First-principles data

r2SCAN predicts that Ga2B3As5 [R3m] has a D_calc of 5.288 g/cc, an average nearest-neighbor distance of 2.146 Å, a length of lattice vector a of 3.628 Å, a unit-cell parameter c of 45.18 Å and an average of the 4 shortest interatomic distances from the B site of 2.163 Å. PBE gives Br2Cs2I4Sn [Imm2] a length of lattice vector a of 8.416 Å, a length of lattice vector b of 11.80 Å, a unit-cell parameter c of 8.343 Å, a D_calc of 4.216 g/cc, an average nearest-neighbor distance of 3.101 Å and a shortest bond length from Cs to its first coordination sphere of 4.140 Å. SevenNet-l3i5 (machine-learned potential) predicts that LaNaO6Ru2 [P4/mmm] (remark: without LO-TO splitting) has a highest phonon wavenumber at q = 0 (without LO–TO splitting) of 637 cm⁻¹. PBE gives a two-dimensional (2D) nanosheet of S2W (remark: doubtful) a workfunction of 5.60 eV. GW (G0W0@PBE) predicts that rhombohedral GeSe (remark: doubtful: the step to a band edge, which was taken from another method's bands, may not hold here) has a calculated band gap of 0.16 eV. Measurements on GeSe (orthorhombic, Pnma) find a band gap of 1.14 eV (single crystal). PBEsol gives CoPt2Ni [P3m1] a ΔH_f of 0.02 eV per atom. r2SCAN gives BaN8Si6 [Imm2] a hole effective mass (harmonic mean over directions) of 1.686 m₀. LAK predicts that CIn2KP [P4mm] (-0.75% (110) biaxial strain) (remark: doubtful: the gap is so narrow that the bands may be crossed or inverted) has a calculated lowest direct band-gap energy E_dir of 0.692 eV. r2SCAN gives NbO4Ti [Cmmm] a near-Fermi-level density of states (DOS, window half-width ≈ 0.2 eV) of 0.552 states/eV per atom. PBE+D3(BJ) gives ReS2Se2W [P3m1] a total density of states (TDOS) at E_F of 0.527 states/eV per atom. PET-OMat-S (machine-learned potential) predicts that Pb2SnSeTe2 [P-3m1] has an average volume per atom of 32.8 Å^3/atom. PBEsol+D3(BJ) predicts that ZnGeN2 [P-6m2] has an average volume per atom of 12.3 Å^3/atom. When ZnGeN2 (Pna21) is measured, the volume is 11.40 Å³/atom (diffraction). SevenNet-l3i5 (machine-learned potential) gives Co4Fe5Pt [P4/mmm] a K_0 of 211 GPa. PBEsol predicts that CSiSnTi [Pmm2] has an average volume per atom of 17.0 Å^3/atom. SevenNet-l3i5 (machine-learned potential) predicts that Rh3W [P6_3/mmc] (-2% (0001) biaxial strain) has an average volume per atom of 14.2 Å^3/atom. When unstrained Rh3W (P63/mmc) is measured, the volume is 14.00 Å³/atom (diffraction). PBE gives MnB2 [P6/mmm] (+2.25% shear strain between [11-20] and [0001]) (remark: not the ground state) an average nearest-neighbor distance of 1.896 Å, a shortest bond length from B to its first coordination sphere of 1.723 Å and a distance from B to its farthest first-shell neighbor of 1.723 Å. PBE predicts that AuCr3Ga3Ti2 [P6_3/mcm] has a ΔH_f of -0.05 eV per atom. PBE gives ordered W0.5Mo0.5N [Pnnm] (+1.6% (001) biaxial strain) a length of lattice vector a of 5.029 Å, a length of lattice vector b of 5.841 Å, a unit-cell parameter c of 2.822 Å, a D_calc of 12.33 g/cc, an average nearest-neighbor distance of 2.201 Å and a shortest bond length from Mo to its first coordination sphere of 2.205 Å. PBE+D3(BJ) predicts that Pt3S2Se6Ta [Pm] (-1% (010) biaxial strain) has an E_strain of 1.442 meV/atom and a mean in-plane normal stress in the tension-positive convention of -1.145 GPa. PET-MAD-S 1.6 (machine-learned potential) predicts that ClGa2Sb [P-6m2] (remark: doubtful: it includes the strain energy of another functional's geometry) has a ΔH_f of -0.22 eV per atom. PBE+D3(BJ) gives TlGaSeTe [P-6m2] (-1.5% biaxial strain in the (0001) plane) a relative change in the (0001) interplanar spacing of 1.115 %. GFN1-xTB (tight binding) gives ordered Si0.375Ge0.625 [P-43m] a G_VRH of 37.45 GPa, a Hill-averaged Young's modulus of 96.15 GPa, an elastic stiffness c11 of 110.9 GPa, an elastic stiffness c12 of 55.74 GPa, an elastic stiffness c44 of 45.97 GPa and a ν (Hill average) of 0.284. PBEsol gives a two-dimensional (2D) nanosheet of SSeW (ε_biax = +1.5% in plane) an average nearest-neighbor distance of 2.453 Å, a distance between the outermost atomic planes of 3.208 Å, a shortest bond length from W to its first coordination sphere of 2.415 Å and a distance from W to its farthest first-shell neighbor of 2.527 Å. PBE gives tetragonal Ruddlesden-Popper Sr3Hf2O7 [I4/mmm] (+1.2% uniaxial strain along [110]) a length of lattice vector a of 4.146 Å, a unit-cell parameter c of 20.99 Å, a D_calc of 6.738 g/cc, an average nearest-neighbor distance of 2.201 Å, a shortest bond length from Hf to its first coordination sphere of 2.072 Å and a distance from Hf to its farthest first-shell neighbor of 2.090 Å. PBEsol predicts that cubic O3SrTi (+2% (001) biaxial strain) has a calculated band gap of 1.75 eV. In experiments on unstrained O3SrTi (perovskite, Pm-3m), the band gap is 3.3 eV. r2SCAN predicts that BeSTeZn [Cm] (+1.6% (001) biaxial strain) has an average volume per atom of 21.2 Å^3/atom. PBEsol predicts that BaPbN2C2S2Cl2 [Pm] (-2.4% uniaxial strain along [010], other dimensions held) has a conduction-band effective mass of 0.83 m₀. PBEsol gives CoCu [P-6m2] a D_calc of 9.322 g/cc, an average nearest-neighbor distance of 2.458 Å, a length of lattice vector a of 2.458 Å, a unit-cell parameter c of 4.171 Å and an average of the 12 shortest interatomic distances from the Co site of 2.490 Å. PBEsol predicts that LaPd2 [P6/mmm] (+2% (0001) biaxial strain) has a relative change in the (0001) interplanar spacing of -2.691 %. HSE06@PBE predicts that scheelite GeHfO4 has a calculated lowest direct band-gap energy E_dir of 6.318 eV. PBEsol gives ordered PbSe0.5Te0.5 [R-3m] (at 2 GPa) a calculated band gap of 0.28 eV. In the lab, PbSe0.5Te0.5 (alloy, Fm-3m) at ambient pressure shows a band gap of 0.3 eV (300 K, optical gap). PBE predicts that hexagonal diamond (C) (under biaxial strain of -4.5% in the (10-10) plane, other dimensions fixed) has an E_strain of 102.0 meV/atom and a mean in-plane normal stress in the tension-positive convention of -69.31 GPa.